BaSr2Cl6 (P-6) (-3% biaxial strain in the (0001) plane) was studied in DFT (PBEsol), where its E<sub>strained</sub> − E<sub>unstrained</sub> equals 11.69 meV per atom and its average in-plane stress (σ<sub>xx</sub> + σ<sub>yy</sub>)/2 (tensile > 0) equals -2.461 GPa.

CaPbTi<sub>2</sub>O<sub>5</sub>Se (Amm2) was studied in DFT (PBE), where its crystal density equals 5.227 g/cm3, its avg. NN distance r<sub>NN</sub> equals 2.041 Å, its a-axis length equals 3.622 Å, its lattice parameter b equals 8.966 Å, its unit-cell parameter c equals 9.821 Å and its mean distance d<sub>avg</sub> of the 2 nearest atoms from the Se site equals 2.663 Å.

Within DFT-LDA, OsRh<sub>3</sub>B<sub>8</sub> (Amm2) is found to have a mean atomic volume of 9 Å^3/atom.

hexagonal rubidium thorium fluoride Rb2ThF6 (P-62m, #189) was studied in DFT (PBEsol), where its formation energy per atom equals -3.6 eV atom⁻¹.

Within DFT (PBE), zinc blende AlSb is found to have a mean atomic volume of 30 Å^3/atom. As measured, it has a volume of 28.86 Å³/atom (diffraction).

Within DFT (PBEsol), Pt (Fm-3m) is found to have a mean atomic volume of 15 Å^3/atom. As measured, it has a volume of 15.09 Å³/atom (diffraction).

Pb<sub>2</sub>HfTiO<sub>6</sub> (Pmm2) (+1% biaxial strain in the (001) plane) was studied in DFT (PBEsol), where its E<sub>strained</sub> − E<sub>unstrained</sub> equals 1.886 meV per atom and its average in-plane stress (σ<sub>xx</sub> + σ<sub>yy</sub>)/2 (tensile > 0) equals 2.248 GPa.

Within PBE+D3, a 2D slab of AuCl (+1% biaxial strain in its plane) (remark: doubtful) is found to have a hole conductivity effective mass (directional harmonic mean) of 0.558 m₀.

Si<sub>2</sub>CGe (P-4m2) (+2% uniaxial strain along [110], other dimensions held) was studied in LAK, where its E<sub>strained</sub> − E<sub>unstrained</sub> equals 4.270 meV per atom and its tension-positive uniaxial stress equals 4.543 GPa.

Within PBE+D3(BJ), InGaO<sub>3</sub> (I4/mcm) (at 5 GPa) is found to have a computed direct gap E<sub>g</sub>,dir of 0.604 eV. As measured, InGaO3 (β-Ga2O3 type, C2/m) at ambient pressure has a band gap of 3.3 eV (approximate).

Cu<sub>3</sub>ZnV<sub>8</sub>O<sub>16</sub> (C2) was studied in r2SCAN meta-GGA, where its magnetization M equals 0.0 μB per atom.

Within rev-vdW-DF2, GeSi<sub>2</sub>C<sub>2</sub> (R3m) (at 1 GPa) is found to have a volumetric strain of -0.994 %.